MS2 predicts that D024 TiPd3 [P63/mmc] has a formation energy of -0.68 eV/atom. Experiment gives it a formation enthalpy of -260 kJ/mol.
revPBE gives potassium hydride (KH) [Fm-3m, No. 225] a volume of 24.7 Å³/atom. As measured, it has a volume of 23.15 Å³/atom (diffraction).
RPBE predicts that orthorhombic palladium disulfide (remark: it relaxed far from the starting structure) has a volume of 30.8 Å³/atom. Experimentally, PdS2 (Pbca) has a volume of 18.99 Å³/atom (diffraction).
r²SCAN0 gives Sr2AlNbO6 [Fm-3m] a calculated least direct gap of 5.73 eV.
DFT (r2SCAN) predicts that L21 InPd2Zr has a volume of 17.9 Å³/atom.
rev-vdW-DF2 predicts that sodium bromate (NaBrO3) [P213, No. 198] has a bulk modulus of 31 GPa. Experimentally, NaBrO3 (P213) has a bulk modulus of 29.71 GPa (cubic, single crystal, 300 K, Hill average of single-crystal constants, adiabatic, ultrasonic pulse).
r²SCAN+D3 predicts that CaTe2O5 [P21/c] (remark: of the electrons alone, at long wavelengths) has a refractive index of 1.91 and a birefringence of 0.163.
PBE0 gives AsNaS2 [P21/c, No. 14] a volume of 24.2 Å³/atom. Measurements on AsNaS2 (P21/c) find a volume of 23.00 Å³/atom (diffraction).
BLYP predicts that Tl-2212 (TBCCO-2212) has a net magnetic moment of 0.00 μB/atom.
SCAN gives chromium heminitride (Cr2N) [P-31m, No. 162] a lattice constant a of 4.828 Å and a lattice constant c of 4.516 Å. In the lab, it shows a = 4.806, c = 4.479 Å (hexagonal).
B3LYP gives Mn3O4 [I41/amd] a highest phonon at Γ with LO-TO splitting of 702 cm⁻¹.
HSEsol gives PGO (Pb5Ge3O11) [P3, No. 143] a calculated least direct gap of 3.56 eV. As measured, it has a band gap of 3.2 eV (single crystal, approximate).
PBE+D3 predicts that triclinic cupric tungstate has a bulk modulus of 102 GPa. Experimentally, it has a bulk modulus of 139 GPa.
DFT (r2SCAN) gives NdB6 [Pm-3m] an isotropic shear modulus of 117 GPa, an isotropic Young's modulus of 290 GPa, an isotropic Poisson's ratio of 0.234, an elastic constant C11 of 486 GPa, an elastic constant C12 of 29.5 GPa and an elastic constant C13 of 29.5 GPa. When NdB6 (Pm-3m) is measured, the C11 is 469 GPa (single crystal, 200 K, ultrasonic) and the C12 is 73 GPa (single crystal, 200 K, ultrasonic).
HSE06+D3 predicts that Ba3ClO10P3 [Pca21, No. 29] has a calculated least direct gap of 7.20 eV.
PBE0 predicts that aluminium (Al) [Fm-3m, No. 225] has a lattice constant a of 4.012 Å. When it is measured, a = 4.05 Å (99.5% purity).
DFT (PBE) gives Ni2HfGa [Fm-3m] a formation energy of -0.54 eV/atom.
PBEsol-1/2 gives indium trihydroxide (In(OH)3) [R-3, No. 148] (with r2SCAN cell and atomic positions) a calculated band gap of 5.20 eV. When In(OH)3 (cubic, Im-3) is measured, the band gap is 4.99 eV (powder, UV-vis diffuse reflectance).
r²SCAN-L gives TlPbI3 [Cmcm] a formation energy of -0.76 eV/atom.
HSE06+D3 predicts that szomolnokite (FeSO4·H2O) (remark: D3 may have made this false) has a volume of 10.0 Å³/atom. In experiments on FeSO4·H2O (C2/c), the volume is 10.12 Å³/atom (193 K, diffraction).
G₀W₀@r²SCAN gives zinc orthogermanate (Zn2GeO4) [R-3, No. 148] (with r2SCAN cell and atomic positions) a calculated band gap of 4.88 eV. When it is measured, the band gap is 4.68 eV.
DD-r²SCANH with spin-orbit coupling predicts that zinc-blende BeSe [F-43m] (on the r2SCAN structure) has a calculated band gap of 3.93 eV. Measurements on BeSe (F-43m) find a band gap of 4.0 eV.
vdW-DF3-opt2 gives chalcopyrite silver selenogallate a volume of 25.0 Å³/atom. Experiment gives it a volume of 24.42 Å³/atom (diffraction).
rev-vdW-DF2 gives Th3P4-type trihafnium tetranitride a bulk modulus of 246 GPa. In experiments on it, the bulk modulus is 227 GPa (powder, compression measurements).